First-principles data

[optB88-vdW] Pb₂TeBr₂ (No. 166), at the lattice parameters of Pb₂TeI₂ (remark: without LO-TO splitting): top zone-centre optical mode = 115 1/cm
[r²SCAN] TiMnCoSn (No. 216), +3% isotropic strain within the (001) plane (remark: without LO-TO splitting): top zone-centre optical mode = 274 1/cm
[r²SCAN] VMnGa (No. 107), -0.75% uniaxial deformation along [001] (remark: without LO-TO splitting): top zone-centre optical mode = 357 1/cm
[r²SCAN] monoclinic WO₃ (No. 14), -3% uniaxial deformation along [100] (remark: without LO-TO splitting): top zone-centre optical mode = 1072 1/cm
[PBEsol] Pt₄Au (No. 12) (remark: without LO-TO splitting): top zone-centre optical mode = 185 1/cm
[HSE06] Cu2HgTiS4 (I-42m) (remark: without LO-TO splitting): top zone-centre optical mode = 410 1/cm
[PBEsol] MgZnO2 (Pmmn), +2% biaxial strain in the (100) plane (remark: without LO-TO splitting): top zone-centre optical mode = 517 1/cm
[r2SCAN+D3(BJ)] Pt₃Se₄Te₂ (No. 156) (remark: without LO-TO splitting): top zone-centre optical mode = 218 1/cm
[PET-OMat-S (machine-learned potential)] ZrGe₂C₃ (No. 44) (remark: without LO-TO splitting): top zone-centre optical mode = 679 1/cm
[r²SCAN] KHBr₂ (No. 166), at the lattice parameters of KHCl₂ (remark: without LO-TO splitting): top zone-centre optical mode = 1085 1/cm
[HSE06+D3(BJ)] Zr₂SiAsTe₂ (No. 115), +2.25% isotropic strain within the (001) plane (remark: doubtful: it relaxed to a cell whose proportions differ from the given one's by over 8%; without LO-TO splitting): top zone-centre optical mode = 351 1/cm
[r²SCAN] Li₂PbGeS₄ (No. 121) (remark: without LO-TO splitting): top zone-centre optical mode = 391 1/cm
[PBEsol] MgZnSnO₄ (No. 74) (remark: without LO-TO splitting): top zone-centre optical mode = 628 1/cm
[MACE-MPA-0 (machine-learned potential)] FeRuRhGe (No. 216) (remark: without LO-TO splitting): top zone-centre optical mode = 199 1/cm
[r²SCAN] MnAu5 (P-62m), +4.5% shear strain between [0001] and [1-100] (remark: without LO-TO splitting): top zone-centre optical mode = 165 1/cm
[r²SCAN] In₃Al₂As₂Bi₃ (No. 44) (remark: without LO-TO splitting): top zone-centre optical mode = 314 1/cm
[PET-OMAD-S (machine-learned potential)] In₂AlGaAs₂Sb₂ (No. 6), +3% isotropic strain within the (001) plane (remark: without LO-TO splitting): top zone-centre optical mode = 310 1/cm
[PET-OMat-S (machine-learned potential)] MgCd2Hg2S5 (R3m) (remark: without LO-TO splitting): top zone-centre optical mode = 342 1/cm
[PBEsol] BaPdO3 (P63mc), -1.2% uniaxial strain along [11-20] (remark: without LO-TO splitting): top zone-centre optical mode = 601 1/cm
[r²SCAN] Ca₄PbTe₅ (No. 139), under an applied pressure of 1 GPa (remark: without LO-TO splitting): top zone-centre optical mode = 193 1/cm
[r²SCAN] Sc₂CuAgSn₂S₆ (No. 8), +2% uniaxial deformation along [100] (remark: without LO-TO splitting): top zone-centre optical mode = 353 1/cm
[MACE-MPA-0 (machine-learned potential)] Tl₂PBi (No. 122) (remark: without LO-TO splitting): top zone-centre optical mode = 246 1/cm
[r²SCAN] TiPdNiGa (No. 216) (remark: without LO-TO splitting): top zone-centre optical mode = 231 1/cm
[r²SCAN] SrPb₅Te₆ (No. 12), at the lattice parameters of SrCa₅Te₆ (remark: without LO-TO splitting): top zone-centre optical mode = 140 1/cm
[PET-OMat-S (machine-learned potential)] AlPd₃ (No. 221) (remark: without LO-TO splitting): top zone-centre optical mode = 225 1/cm
[PBEsol] Mo₆SiAs (No. 200) (remark: without LO-TO splitting): top zone-centre optical mode = 321 1/cm
[r2SCAN+D3(BJ)-ATM] Zn3SSeTe (Cm) (remark: without LO-TO splitting): top zone-centre optical mode = 306 1/cm
[PET-OMat-S (machine-learned potential)] SnGe₅Si₂ (No. 35), +4.5% (001) biaxial strain, out-of-plane dimension fixed (remark: without LO-TO splitting): top zone-centre optical mode = 330 1/cm
[PET-OMat-S (machine-learned potential)] Sr₅MgS₆ (No. 12), uniaxial [010] strain of +2.4%, laterally clamped (remark: without LO-TO splitting): top zone-centre optical mode = 250 1/cm
[PBEsol] Au3NbTe4 (P-43m), -3% biaxial strain in the (110) plane, other dimensions held (remark: without LO-TO splitting): top zone-centre optical mode = 226 1/cm
[GFN1-xTB (tight binding)] GeSi₃ (No. 156) (remark: without LO-TO splitting): top zone-centre optical mode = 448 1/cm [measured: Si0.75Ge0.25 (diamond-type random alloy, Fd-3m): highest zone-centre phonon 502 cm⁻¹ (film, 300 K, Raman scattering)]
[PBEsol] Rb₂PtTe₂ (No. 71) (remark: without LO-TO splitting): top zone-centre optical mode = 187 1/cm